SCAN gives NiAs-type CrSb (biaxially strained by +3.6% in the (10-10) plane) a net magnetic moment μ of 1.54 μB/atom.

PW91 gives Mn1 Si1 Y1 [#129] a net magnetic moment μ of 0.60 μB/atom.

DFT (LDA) predicts that CsCl-type VFe has a net magnetic moment μ of 0.36 μB/atom. Measurements on VFe (Pm-3m) find a saturation moment per atom of 0.41 μB (saturation magnetisation).

DFT-PBE predicts that Co [Fm-3m] has a net magnetic moment μ of 1.65 μB/atom. Experiment gives it a saturation moment per atom of 1.7 μB (close-packed cubic).

DFT-PBEsol gives L10 PtFe (at 1.5 gigapascals) a net magnetic moment μ of 0.00 μB/atom. As measured, PtFe (P4/mmm) at ambient pressure has a net moment of 1.7 μB/atom.

PBE+U gives LaFe7O12 [Im-3] a net magnetic moment μ of 0.25 μB/atom.

PBE+U gives Ca2 Co1 Ga1 O5 [#46] a net magnetic moment μ of 0.00 μB/atom.

PBE+U predicts that F4 Mn1 Rb1 [#14] has a net magnetic moment μ of 0.67 μB/atom.

DFT-PBE gives Co1 Ni1 Si2 [#123] (constrained to the CoPdSi₂ lattice) a net magnetic moment μ of 0.11 μB/atom.

DFT-r2SCAN predicts that Fe1 Mn1 O6 V2 [#146] has a net magnetic moment μ of 1.27 μB/atom.

LAK gives Co2 Fe1 Pd1 [#187] a net magnetic moment μ of 1.71 μB/atom.

DFT-r2SCAN predicts that Co1 Ge1 Mn1 O4 [#12] has a net magnetic moment μ of 0.00 μB/atom.

PBE+U gives Co2 O15 Rh3 Sr6 [#155] a net magnetic moment μ of 0.12 μB/atom.

r2SCANh predicts that Cu1 Mn1 O2 [#2] (at 3 gigapascals) has a net magnetic moment μ of 0.00 μB/atom.

DFT (LDA) gives CoAl₂O₄ spinel (remark: not the ground state) a net magnetic moment μ of 0.43 μB/atom.

DFT-r2SCAN gives Co1 Mn1 Ni4 O8 [#216] a net magnetic moment μ of 0.86 μB/atom.

DFT-PBEsol gives La4FeCuO8 [Cmmm] (-0.8% biaxial strain in the (010) plane) a net magnetic moment μ of 0.22 μB/atom.

DFT-PBE predicts that S1 Te3 V1 W1 [#156] has a net magnetic moment μ of 0.16 μB/atom.

DFT-PBEsol gives Sr2RuSnO6 [I4/m] (+0.8% uniaxial strain along [001]) a net magnetic moment μ of 0.20 μB/atom.

LAK gives Fe5Mn3Pt2 [R-3m] a net magnetic moment μ of 2.58 μB/atom.

PBE+U gives Cs2KFe2O4 [Cc] a net magnetic moment μ of 1.00 μB/atom.

PBE+U gives La3 Ni1 O8 Pb1 [#63] a net magnetic moment μ of 0.23 μB/atom.

DFT-PBEsol gives H3 Mn1 Na1 [#221] (biaxially strained by +1.5% in the (111) plane) (remark: not the ground state) a net magnetic moment μ of 0.00 μB/atom.

DFT-PBEsol gives CrF3 [R-3c] (+3.6% biaxial strain in the (0001) plane, other dimensions held) a net magnetic moment μ of 0.75 μB/atom.

PBE+U predicts that Ag4 Cr1 F7 [#216] has a net magnetic moment μ of 0.25 μB/atom.

DFT-PBE predicts that CoFe [R-3m] (+1.5% uniaxial strain along [0001]) has a net magnetic moment μ of 2.05 μB/atom. As measured, unstrained CoFe (ordered CsCl type, Pm-3m) has a saturation moment per atom of 2.5 μB (298 K, atomically ordered, approximate value).

DFT-PBEsol gives Fe3 Mn1 [#10] (shear strain of +2.25% between the [001] and [010] directions) a net magnetic moment μ of 1.75 μB/atom.

DFT-PBE gives Co2 O4 Ru1 [#74] (ε_[010] = +2%, uniaxial) a net magnetic moment μ of 0.38 μB/atom.

DFT-PBEsol predicts that Ba1 O6 Ti3 [#123] has a net magnetic moment μ of 0.17 μB/atom.

DFT-PBE predicts that VCoAs [Pnma] has a net magnetic moment μ of 0.00 μB/atom.

DFT (LDA) predicts that ordered Mn₃In₀.₅Ga₀.₅C [#225] (ferromagnetic) has a net magnetic moment μ of 0.77 μB/atom.

PW91 predicts that Ni [#225] has a net magnetic moment μ of 0.60 μB/atom. Measurements on it find a saturation moment per atom of 0.6 μB (bulk value).